DFT results

Q: What does rigid-ion Morse (force field) give for rutile germanium dioxide ([001] axis strained uniaxially by +2%)?
A: The energy relative to the unstrained structure is 5.172 meV per atom and the stress along the uniaxial loading direction (positive for tension) is 8.663 GPa.

Task: estimate the MACE-MPA-0 (machine-learned potential) result for CaSm in R-3m.
Answer: elastic stiffness c44 11.71 GPa, νH 0.238, vL (polycrystal) 3.032 km/s, transverse wave speed cT in a polycrystalline solid 1.778 km/s and ΘD (elastic) 176.8 K

Q: What does GGA-PBEsol give for LiIrAu in Imma ([100] axis strained uniaxially by -2.4%)?
A: The DOS near EF (about ±0.2 eV) is 0.375 states/eV per atom and the stress along the uniaxial loading direction (positive for tension) is -6.795 GPa.

Task: estimate the WC result for Cu₂Ga₂HfSnO₈ in Imm2.
Answer: calculated band gap 0.00 eV

Q: What does GGA-PBE give for CoNi3Si8 in R-3m?
A: The enthalpy of formation is -0.40 eV per atom.

Q: What does GGA-PBEsol give for AuSn₂ in Fm3̄m (fixed AuGa₂ cell)?
A: The DOS near EF (about ±0.2 eV) is 0.405 states/eV per atom.

Q: What does rVV10 give for ZrMo₃Te₈ in Pm (at 0.5 GPa)?
A: The longest Mo bond length in the first coordination shell is 3.096 Å and the relative change in volume ΔV/V0 is -1.260 %.

Task: estimate the r²SCAN result for cubic perovskite lead hafnate (starting symmetry: Pmmm).
Answer: atomic volume 13.9 A^3/atom
In the lab, PbHfO3 (Pbam) shows a volume of 14.12 Å³/atom (diffraction).